- cubic V6ZnAu in No. 200: DFT-r2SCAN magnetic moment 0.41 μB/atom
- Mn2FeGa in F-43m, -3% biaxial strain in the (001) plane, other dimensions held: PBEsol+SOC (remark: doubtful) magnetic moment 0.26 μB/atom; vs experiment: unstrained Mn2FeGa (tetragonal Heusler (D0_22-type), I4/mmm): saturation moment per atom 0.1775 μB (5 K, magnetometry)
- B2 NiMn in No. 221: AM05 magnetic moment 2.14 μB/atom
- rhombohedral GdScO2 in No. 166: DFT-HSE06 magnetic moment 1.75 μB/atom
- cubic TaIrCo4 in No. 216: DFT-HSE06 magnetic moment 1.32 μB/atom
- tetragonal FePdCu2 in No. 99, +2% axial strain along [100] at fixed cross-section: DFT (LDA) magnetic moment 0.75 μB/atom
- orthorhombic Ca3Mn2O5 in No. 71: r²SCAN+rVV10 magnetic moment 0.68 μB/atom
- Ba3Eu3Ca2Mg4 in I4/mmm: DFT-PBEsol (remark: not the ground state) magnetic moment 1.85 μB/atom
- Mn3Fe5 in R32: LAK magnetic moment 3.08 μB/atom
- trigonal VTe2 in No. 164: LDA (VWN) magnetic moment 0.35 μB/atom
- tetragonal NbFe2Ni in No. 123, external pressure of 2.5 GPa: DFT-PBEsol magnetic moment 0.64 μB/atom
- SnVAsO6 in P312: DFT-r2SCAN (remark: not the ground state) magnetic moment 0.22 μB/atom